Computed values

defect chalcopyrite CdAl2S4 in I-4 was studied in GW (G0W0 from r²SCAN), where its theoretical band gap equals 4.7 eV. When it is measured, the band gap is 3.82 eV (single crystal, 295 K, transmittance and reflectance).